DFT results

HSE06 gives C substituting for O (site 3 of 4) in CaGe2O5 (Pbam) (1 in 20) a lattice parameter a of 7.412 Å, a unit cell dimension b of 8.342 Å, a cell parameter along the c axis of 5.741 Å, a mean distance between the dopant and its 3 nearest neighbours of 1.947 Å and a relative change in volume per atom of 2.177 %.
r2SCAN gives Zn(Pd) in Ni3PdGeSi (P3m1, no. 156) (1 in 6) a lattice parameter a of 3.960 Å, a cell parameter along the c axis of 5.286 Å, a mean distance between the dopant and its 14 nearest neighbours of 2.660 Å and a relative change in volume per atom of -0.336 %.
r2SCAN predicts that Ba4Ag3Ga intermetallic (Pmm2, no. 25) has a lattice parameter a of 4.758 Å, a unit cell dimension b of 4.951 Å and a cell parameter along the c axis of 12.29 Å.
r2SCAN predicts that KVCl6 (F-43m) has a lattice parameter a of 9.697 Å.
PBEsol predicts that MgZr3Co2 intermetallic (P4/mmm, no. 123) has a lattice parameter a of 3.051 Å, a cell parameter along the c axis of 11.57 Å, a density of 6.414 g/cm^3, an average nearest-neighbor distance ⟨dNN⟩ of 2.754 Å and a minimum atomic pair distance r_min of 2.675 Å.
r2SCAN predicts that Si(P) (site 1 of 5) in tantalum niobium phosphide Ta3Nb5P8 (P1, no. 1) (1 in 16) has a lattice parameter a of 4.726 Å, a unit cell dimension b of 6.181 Å, a cell parameter along the c axis of 9.450 Å, a mean distance between the dopant and its 6 nearest neighbours of 2.571 Å and a relative change in volume per atom of 0.398 %.
r2SCAN predicts that the vanadium palladium carbide V2Pd2C (R-3m, no. 166) has a lattice parameter a of 2.854 Å, a cell parameter along the c axis of 26.27 Å, a density of 8.780 g/cm^3, an average nearest-neighbor distance ⟨dNN⟩ of 2.265 Å and a minimum atomic pair distance r_min of 1.997 Å.
r2SCAN predicts that Sn(Ga) in Sc4RuCu2Ga intermetallic (R-3m, no. 166) (1 in 4) has a lattice parameter a of 4.616 Å, a cell parameter along the c axis of 22.74 Å, a mean distance between the dopant and its 14 nearest neighbours of 3.084 Å and a relative change in volume per atom of 1.418 %.
r2SCAN predicts that Mg(Sn) in stannite SnHgCu2Se4 (I-42m, no. 121) (1 in 4) has a lattice parameter a of 5.818 Å, a cell parameter along the c axis of 11.57 Å, a mean distance between the dopant and its 4 nearest neighbours of 2.547 Å and a relative change in volume per atom of -0.942 %.
r2SCAN predicts that W2Ga2Al7 intermetallic (C2/m, no. 12) has a lattice parameter a of 7.042 Å, a unit cell dimension b of 8.150 Å, a cell parameter along the c axis of 6.552 Å, a density of 6.562 g/cm^3, an average nearest-neighbor distance ⟨dNN⟩ of 2.588 Å and an angle between the a and c axes of the conventional cell of 110.5 degrees.
r2SCAN gives the francium copper sulfide FrCu3S2 (P-3m1, no. 164) a lattice parameter a of 5.342 Å and a cell parameter along the c axis of 6.879 Å.
r2SCAN predicts that Sr(La) (site 1 of 2) in La3TiPd12 intermetallic (P4/mmm, no. 123) (1 in 6) has a lattice parameter a of 4.130 Å, a cell parameter along the c axis of 16.48 Å, a mean distance between the dopant and its 12 nearest neighbours of 2.973 Å and a relative change in volume per atom of -0.034 %.
r2SCAN gives ZrFeZn4 intermetallic (F-43m, no. 216) a lattice parameter a of 6.979 Å.
r2SCAN gives Ru substituting for Sc in Sc4C3 (I-43d) (1 in 16) a lattice parameter a of 7.130 Å, a mean distance between the dopant and its 3 nearest neighbours of 2.247 Å and a relative change in volume per atom of -3.087 %.
r2SCAN predicts that Lu3Se2S2 (P-1) has a lattice parameter a of 3.867 Å, a unit cell dimension b of 6.650 Å, a cell parameter along the c axis of 6.819 Å, a density of 7.495 g/cm^3, an average nearest-neighbor distance ⟨dNN⟩ of 2.720 Å and an average bond length from Lu to its 6 closest atoms of 2.739 Å.
r2SCAN gives Nb substituting for V (site 2 of 4) in HfTa3V4C8 (Pm) (1 in 8) a lattice parameter a of 5.365 Å, a unit cell dimension b of 3.092 Å, a cell parameter along the c axis of 10.18 Å, a mean distance between the dopant and its 6 nearest neighbours of 2.199 Å and a relative change in volume per atom of 1.494 %.
r2SCAN predicts that WPd5Cu4 intermetallic (P4/mmm, no. 123) has a lattice parameter a of 2.802 Å, a cell parameter along the c axis of 17.32 Å, a density of 11.84 g/cm^3, an average nearest-neighbor distance ⟨dNN⟩ of 2.616 Å and a minimum atomic pair distance r_min of 2.585 Å.
r2SCAN predicts that Hg(Ga) in D03 GaFe3 (1 in 8) has a lattice parameter a of 5.834 Å, a mean distance between the dopant and its 8 nearest neighbours of 2.596 Å and a relative change in volume per atom of 2.054 %.
r2SCAN gives V2Pt9Ag intermetallic (P4/mmm, no. 123) a lattice parameter a of 3.913 Å and a cell parameter along the c axis of 11.78 Å.
r2SCAN predicts that Ge(P) in GaBaP2O8 (P-3, no. 147) (1 in 6) has a lattice parameter a of 5.013 Å, a cell parameter along the c axis of 7.453 Å, a mean distance between the dopant and its 4 nearest neighbours of 1.743 Å and a relative change in volume per atom of 2.031 %.
HSE06 predicts that strontium nitride fluoride (Fd-3m, no. 227) has a lattice parameter a of 10.66 Å, a density of 4.566 g/cm^3, an average nearest-neighbor distance ⟨dNN⟩ of 2.618 Å and a minimum atomic pair distance r_min of 2.566 Å. In the lab, it shows a = 10.765 Å (single crystal, single-crystal X-ray diffraction).
r2SCAN gives Hf(Zr) in Zr3Au3Cu2 intermetallic (P-62m, no. 189) (1 in 9) a lattice parameter a of 6.894 Å, a cell parameter along the c axis of 3.487 Å, a mean distance between the dopant and its 10 nearest neighbours of 2.858 Å and a relative change in volume per atom of -0.314 %.
r2SCAN gives Ni(Co) in ZrCo4Pd intermetallic (F-43m, no. 216) (1 in 16) a lattice parameter a of 6.801 Å, a mean distance between the dopant and its 6 nearest neighbours of 2.433 Å and a relative change in volume per atom of -0.041 %.
r2SCAN gives Sc2NiAl (P4/mmm) a lattice parameter a of 3.241 Å, a cell parameter along the c axis of 6.653 Å, a density of 4.172 g/cm^3, an average nearest-neighbor distance ⟨dNN⟩ of 2.788 Å and a minimum atomic pair distance r_min of 2.740 Å.